DFT results

compound, space group, case, expt., theory, remark, result
Sr4Te3Se, Pm-3m, on the lattice of Ca4Te3Se, -, PBEsol, -, "calculated direct gap E_g,dir 1.160 eV"
murashkoite (iron(III) phosphide), -, under biaxial strain of +3% in the (010) plane, -, PBEsol, -, calculated band gap E_g 0.00 eV
beta-trisilicon tetranitride, -, under biaxial strain of -2.4% in the (10-10) plane, "unstrained Si3N4 (γ, spinel, Fd-3m): band gap 5.05 eV (direct)", r2SCAN, -, "calculated direct gap E_g,dir 5.428 eV"
AgCd2FeTe4, No. 8, -, -, r2SCAN, -, total magnetic moment per atom 0.55 μ_B/atom
anatase-type ZrO2, I41/amd, -, ZrO2 (P21/c): volume 11.72 Å³/atom (diffraction), SevenNet-0 (machine-learned potential), -, mean atomic volume 14.9 Å^3/atom
MgCd2HgSe4, No. 25, "uniaxial strain ∥ [010]: +3%, transverse dimensions constant", -, GLLB-SC, -, "calculated direct gap E_g,dir 1.182 eV"
ordered W0.5Mo0.5Te2, No. 187, -, -, LDA, -, C33 54.69 GPa; C44 27.85 GPa; Poisson's ratio ν_H in the Hill approximation 0.172
Zr5CoSb9, No. 85, -, -, PBE, -, mean atomic volume 23.2 Å^3/atom
Pb3C2Ge, I-4m2, -, -, LDA, -, min. optical phonon freq. at Γ (imag. as negative) 42.97 cm⁻¹
Sn3GeSi2N8, No. 6, "-2.25% biaxial strain in (001), no Poisson relaxation", -, PET-OMAD-S (machine-learned potential), -, E_strained − E_unstrained 13.86 meV per atom; mean in-plane stress (negative in compression) -7.588 GPa
NbWMo2S8, No. 44, under biaxial strain of +0.5% in the (010) plane, -, r²SCAN+D3(BJ), -, "near-Fermi-level density of states (DOS, window half-width ≈ 0.4 eV) 0.210 states/eV per atom; E_strained − E_unstrained 0.806 meV per atom; mean in-plane stress (negative in compression) 1.391 GPa"
Li3Ge, No. 225, -, -, PBE, -, C44 41.14 GPa; Poisson's ratio ν_H in the Hill approximation 0.198
IrCo, No. 166, -, -, WC, -, "near-Fermi-level density of states (DOS, window half-width ≈ 0.4 eV) 1.283 states/eV per atom; maximum atom-resolved spin moment 1.447 μB"
Co3RuSi8, No. 47, -, -, revPBE, -, calculated band gap E_g 0.00 eV
Li2NiMn3O8, No. 166, under biaxial strain of -0.5% in the (0001) plane, -, PBE, not the ground state, mean atomic volume 9.9 Å^3/atom
Cu2PBr, No. 187, -, -, rev-vdW-DF2, -, mean atomic volume 20.7 Å^3/atom